DFT results

ordered La₂GeS₀.₅Se₀.₅ in Cmmm, No. 65, at 2 gigapascals by HSE06 → theoretical energy band gap 0.00 eV
Fe₅PtPd₃Ni in P4mm, No. 99, (100) biaxial strain, ε = -1% by PBEsol → theoretical energy band gap 0.00 eV
Ta₂Nb₇ in C2/m, No. 12 by MS-PBEl → near-Fermi-level density of states (DOS, window half-width ≈ 0.2 eV) 1.444 states/eV per atom
ordered LiGaSe₁.₅Te₀.₅ in C2, No. 5 by SevenNet-0 (machine-learned potential) → bulk elastic modulus 30 GPa
Li2ScAlO4 in R-3m by LDA+U → hole effective mass (harmonic mean over directions) 1.054 m₀
CuInSe2 in C2/m by r²SCAN (remark: doubtful: it includes the strain energy of another functional's geometry) → energy relative to the R3̄m ordering 3.014 meV per atom
SrCl2 in P-3m1 by LDA → formation energy from the elements -2.64 eV atom⁻¹ [measured: SrCl2 (Fm-3m): formation enthalpy = -828.4 kJ/mol (298 K)]
ordered Al₀.₅Ga₀.₅N in P2₁/m, No. 11 by r²SCAN+D3(BJ) → V/N 13.9 Å3/atom
Au₈Ag₃ in C2/m, No. 12, (001) biaxial strain, ε = +3% by PBEsol → E(ε) − E(0) 9.717 meV per atom, average in-plane normal stress (+ tensile, − compressive) 2.467 GPa
PtAgF₆ in R3̄, No. 148 by r²SCAN → lattice parameter along the a axis 5.066 Å, cell parameter along the c axis 14.68 Å, crystallographic density Dx 6.365 g/cm³, nearest-neighbor distance averaged over all atoms 1.977 Å, shortest F–neighbor distance in the first coordination shell 1.935 Å, largest F–ligand distance in the first coordination shell 1.935 Å
PtW2Te3Se3 in R3 by LDA → near-Fermi-level density of states (DOS, window half-width ≈ 0.2 eV) 0.740 states/eV per atom
NaLaIn₂I₆ in R3, No. 146, under uniaxial strain of -1.5% in the [0001] direction by HSE06 (remark: doubtful: two programs disagree under PBEsol) → electron effective mass m* 1.57 m₀
RuSb in Pnma, No. 62, +2.4% biaxial strain parallel to (010), zero out-of-plane strain by vdW-DF2 → near-Fermi-level density of states (DOS, window half-width ≈ 0.2 eV) 1.002 states/eV per atom, E(ε) − E(0) 16.05 meV per atom, average in-plane normal stress (+ tensile, − compressive) 5.079 GPa
Cd6S2SeTe3 in Cm, +1% biaxial strain in the (001) plane by r²SCAN → electron effective mass m* 0.10 m₀
Hf₂NbSb in Ama2, No. 40 by r²SCAN → formation energy from the elements -0.29 eV atom⁻¹
Co₂Ag₃Al₃ in P4/mmm, No. 123, at 2.5 gigapascals by SCAN+rVV10 → net spin moment 0.27 Bohr magnetons per atom
Ce₂Rh₃Al in R3̄m, No. 166 by r²SCAN (remark: doubtful: a missing or small moment may come from starting with too little spin, or none) → bulk elastic modulus 139 GPa
σ-Ta₂Al, +1% [100] uniaxial strain, lateral dimensions fixed by r²SCAN → nearest-neighbor distance averaged over all atoms 2.663 Å, shortest Al–neighbor distance in the first coordination shell 2.684 Å, largest Al–ligand distance in the first coordination shell 3.073 Å
1T-SiTe₂, +2.4% [11̄00] uniaxial strain, lateral dimensions fixed by MN15-L → near-Fermi-level density of states (DOS, window half-width ≈ 0.2 eV) 0.345 states/eV per atom, ⟨vF⟩ 4.235 10⁵ m/s
Hf₂CrPt in P4/mmm, No. 123 by PBEsol → near-Fermi-level density of states (DOS, window half-width ≈ 0.2 eV) 0.723 states/eV per atom, ⟨vF⟩ 3.797 10⁵ m/s, spin polarization around the Fermi energy -22.38 %, G_Hill 67.90 GPa, modulus of elasticity (Hill average) 180.8 GPa, elastic tensor component C11 271.5 GPa
C6H10INO2 in P-1, at 4 GPa by rVV10 → V/N 8.4 Å3/atom [measured: C6H10INO2 (P-1) at ambient pressure: volume = 10.57 Å³/atom (293 K, diffraction)]
TiTaFePt in F4̄3m, No. 216 by PBEsol → bulk elastic modulus 215 GPa
Cr₇Ge in Pm3̄, No. 200, (111) biaxial strain, ε = +2% by r²SCAN → V/N 11.9 Å3/atom
PtCu₆Al in P6̄m2, No. 187 by r²SCAN-L (remark: doubtful) → near-Fermi-level density of states (DOS, window half-width ≈ 0.2 eV) 0.343 states/eV per atom